Formula, Symmetry, System, Theory, Remark, Volume [Å³/atom], measured
Sn4NiPd2, No. 166, -, hybrid DFT (HSE06), -, 20.1, -
Sn2Bi2Te5, Cm, -, r2SCAN+SOC, -, 35.4, -
Al3InAs4, No. 156, -, PET-OMAD-S (machine-learned potential), -, 24.2, -
InBi, F-43m, -, TM, -, 37.8, InBi (P4/nmm): volume 29.88 Å³/atom (diffraction)
Mo2AlNaO8, No. 164, -, mBEEF, -, 14.0, Mo2AlNaO8 (C2/c): volume 14.07 Å³/atom (diffraction)
SnSrS3, No. 167, -, DFT (r2SCAN), -, 24.2, -
Ni2SrSi2N, No. 139, +2% uniaxial strain along [100], DFT-LDA, -, 14.1, -
In2CdZn3P2N8, No. 1, -, DFT (PBEsol), -, 11.9, -
PdB, No. 129, -, rSCAN, -, 11.2, -
Ta3CN2, No. 8, -, DFT (r2SCAN), -, 11.0, -
Cr3NbC4, No. 221, -, DFT (PBEsol), -, 9.2, -
Hf2CuNi, Amm2, -, DFT-LDA, -, 15.6, -
AlNbO4, Cmmm, +1% biaxial strain in the (100) plane, MACE-MPA-0+D3(BJ) (machine-learned potential), -, 10.7, -
Fe2Pt5Pd, No. 139, -, DFT (PBEsol), not the ground state, 14.3, -
AlZnCuBa, No. 160, -, PBEsol+D3(BJ), -, 22.3, -
layered CoLiO2, No. 166, -, DFT (PBEsol), -, 7.9, "volume 8.04 Å³/atom (298 K, diffraction)"
Pt2NiGe, Fmmm, -, SG4, -, 13.6, -
AlInAgZr, No. 47, -, hybrid DFT (HSE06), -, 19.3, -
Ba3Se2Te, P-3m1, -, PET-OMAD-S (machine-learned potential), -, 37.4, -
V4Mo, No. 87, -, MACE-MPA-0 (machine-learned potential), -, 13.9, -
GeBiTe3, No. 148, +3% uniaxial strain along [1-100], r2SCAN+D3(BJ), -, 34.3, -
Be6CdS7, No. 160, -, HISS, -, 15.5, -
GaNi2Nb, No. 71, -, SevenNet-l3i5 (machine-learned potential), -, 13.5, -
Ir2RuVO8, No. 71, -, SevenNet-0 (machine-learned potential), -, 10.8, -